DFT results

We ran DFT-r2SCAN on K₃Bi₂O₂F₅ [I4/mmm] and found that its ΔE_f is -2.4 eV atom⁻¹.
Experimentally, AgScSe2 (orthorhombic, AgErSe2 type, P212121) has a density of 5.33 g/cm³ (X-ray density). When AgScSe2 [I41md] is calculated with r2SCAN+rVV10, the ρ_calc is 5.88 g/cc, the energy relative to the most stable decomposition products is 64 meV per atom and the cohesive energy E_c is 4.42 eV atom⁻¹.
Experimentally, VO (Fm-3m) has a volume of 8.74 Å³/atom (diffraction). When VO [Cmcm] is calculated with DFT-r2SCAN, the cell volume per atom is 10 A^3/atom.
When BaLa2Be2HfO8 [P-3] is calculated with DFT-HSE06, the theoretical minimum vertical gap between the valence and conduction bands is 5.80 eV, the ρ_calc is 6.78 g/cc and the energy relative to the most stable decomposition products is 104 meV per atom.